Calculated properties

SevenNet-0 (machine-learned potential) run on YGaSn [P6/mmm] (remark: doubtful: it relaxed to a cell whose proportions differ from the given one's by over 8%) finished: wavenumber of the lowest-lying optical phonon at the Brillouin zone centre (negative if imaginary) = -85.72 cm-1
PBEsol run on Ca₄PS₂Cl [I4/mmm] finished: m_h* (harmonic average over directions) = 0.542 m_e, Voigt–Reuss–Hill shear modulus = 35.97 GPa, Young's modulus (Voigt–Reuss–Hill average) = 87.96 GPa, elastic stiffness coefficient c11 = 129.0 GPa, elastic stiffness coefficient c12 = 20.55 GPa
PBEsol run on La₂FeScSe₆ (lanthanum iron scandium selenide) [Fm3̄m], at 1 GPa finished: magnetization M = 0.09 μB per atom
PBEsol+DMFT run on Ca-Y-Co-Al compound CaYCo₂Al [Imm2] finished: calculated band gap E_g = 0.00 eV
HSE06 run on Pd2Co3Pt2Ni [I-4m2], on the lattice of Fe2Co3Pt2Ni finished: calculated band gap E_g = 0.00 eV
r²SCAN run on Zr-Co-Ni compound ZrCoNi [Cmcm] finished: DOS within ~0.2 eV of E_F = 0.813 states/eV per atom, Voigt–Reuss–Hill shear modulus = 56.75 GPa, Young's modulus (Voigt–Reuss–Hill average) = 154.3 GPa, ν_VRH = 0.359, polycrystalline longitudinal sound velocity = 5.585 km/s, shear sound speed (polycrystalline) = 2.619 km/s
r²SCAN run on β-cristobalite silica [I4̄2d], +2.25% shear strain between [100] and [001] finished: calculated band gap E_g = 6.50 eV [experiment: unstrained SiO2 (P3221): optical gap 9.65 eV (low-loss EELS onset)]
PBEsol run on CaFeSb2 [P4/nmm] (remark: doubtful) finished: magnetocrystalline anisotropy energy (MAE, easy axis positive) = -0.072 meV/atom
r²SCAN run on Rh-Ru compound Rh₃Ru₅ [P2/m], at 2 GPa finished: a-axis length = 4.645 Å, lattice parameter b = 2.671 Å, c-axis lattice parameter = 8.878 Å, ρ = 12.46 g/cm³, average nearest-neighbor distance = 2.664 Å, shortest center-to-vertex distance in the Ru coordination polyhedron = 2.657 Å
HSE06 run on Co-Ni compound CoNi₅ [P4/mmm] (remark: doubtful: it includes the strain energy of another functional's geometry) finished: formation energy per atom = -0.04 eV/atom
r²SCAN run on Ca-Rh-Zn compound Ca₂Rh₃Zn [R3̄m], -1% uniaxial strain along [0001] finished: DOS within ~0.2 eV of E_F = 0.727 states/eV per atom, strain energy = 0.900 meV/atom, uniaxial tensile stress (negative in compression) = -1.645 GPa
LC-ωPBE run on scandium(III) sulfide [Fddd], -0.8% uniaxial strain along [001] finished: calculated lowest direct bandgap = 6.669 eV [experiment: unstrained Sc2S3 (Fddd): band gap 2.8 eV]
SOGGA11-X run on RbNa₂P (rubidium sodium phosphide) [Pmmn], on the lattice of CsNa2P finished: calculated lowest direct bandgap = 1.989 eV
HSE06 run on TaNbPdTe6 [Cm] finished: DOS within ~0.2 eV of E_F = 0.204 states/eV per atom
PBE run on ErFe₂C₂ (erbium iron carbide) [Fddd] finished: V/N = 11.1 Å3/atom
r²SCAN+SOC run on Zr5IrGa2 [I4/mmm] finished: DOS within ~0.2 eV of E_F = 0.654 states/eV per atom
SevenNet-l3i5 (machine-learned potential) run on Sr₃MnFeO₇ (strontium manganese iron oxide) [Cmmm] finished: shear sound speed (polycrystalline) = 3.239 km/s, Debye temperature from elastic constants = 458.1 K
PET-OMat-S (machine-learned potential) run on Zr-Mo compound Zr₅Mo₂ [I4/mmm] finished: formation energy per atom = 0.01 eV/atom
PBEsol run on ordered Zn₀.₅Hg₀.₅Se [P4̄m2] finished: wavenumber of the lowest-lying optical phonon at the Brillouin zone centre (negative if imaginary) = 18.71 cm-1
PBEsol run on CdI2, sheet finished: conduction band minimum below the vacuum level = 3.83 eV
r²SCAN+rVV10 run on NbMoSe₄ (niobium molybdenum selenide) [Cmm2] finished: V/N = 21.6 Å3/atom
PBEsol run on GeSnTe2 [P4/mmm], +1.5% shear strain between [001] and [110] finished: reflectance (589 nm) = 74.60 %, optical constant n at 589 nm = 3.293, extinction coefficient at 589 nm = 5.782, optical constant n at 193 nm = 1.507, extinction coefficient at 193 nm = 2.136
PBEsol run on Ba₂SrSn₂O₇ (barium strontium tin oxide) [I4/mmm], at 10 GPa finished: V/N = 14.0 Å3/atom
r²SCAN run on Cs₂InH₅ (cesium indium hydride) [P4/mmm] finished: m_h* (harmonic average over directions) = 0.808 m_e, Voigt–Reuss–Hill shear modulus = 11.84 GPa, Young's modulus (Voigt–Reuss–Hill average) = 28.69 GPa, elastic stiffness coefficient c11 = 33.65 GPa, elastic stiffness coefficient c12 = 0.43 GPa
HSE06 run on ScS₂ (scandium sulfide) [C2/m] finished: V/N = 19.5 Å3/atom
r²SCAN run on Co₄As₄Te₃Se [R3], on the lattice of Ir4As4Te3Se (remark: doubtful) finished: CBM effective mass = 0.61 m_e
HSE06 run on Fe-Pt-Al compound Fe₃Pt₄Al [Pmmm] (remark: doubtful: it includes the strain energy of another functional's geometry) finished: formation energy per atom = -0.69 eV/atom
AM05 run on Hf₂BiAs (hafnium bismuth arsenide) [R3̄m] finished: elastic stiffness coefficient c13 = 89.74 GPa, elastic stiffness coefficient c33 = 166.6 GPa, elastic stiffness coefficient c44 = 77.94 GPa, ν_VRH = 0.312, polycrystalline longitudinal sound velocity = 3.824 km/s, shear sound speed (polycrystalline) = 1.998 km/s
PBEsol run on diiron boride [I4/mcm], at 4.5 GPa finished: magnetization M = 1.04 μB per atom [experiment: Fe2B (CuAl2 type, I4/mcm) at ambient pressure: saturation moment per atom 1.27 μB]
r²SCAN run on Pd3Ni5 [P4/mmm] finished: DOS within ~0.2 eV of E_F = 1.326 states/eV per atom, spin polarisation of the electronic states near the Fermi level = -78.01 %, maximum spin magnetic moment on a single atom = 0.863 Bohr magnetons
PET-OMAD-S (machine-learned potential) run on post-perovskite MgGeO3 [Cmcm], +0.5% biaxial strain in the (001) plane finished: strain energy = 0.581 meV/atom, mean in-plane normal stress in the tension-positive convention = 2.003 GPa
MACE-MPA-0 (machine-learned potential) run on FePt12In3 [P4/mmm] finished: formation energy per atom = -0.33 eV/atom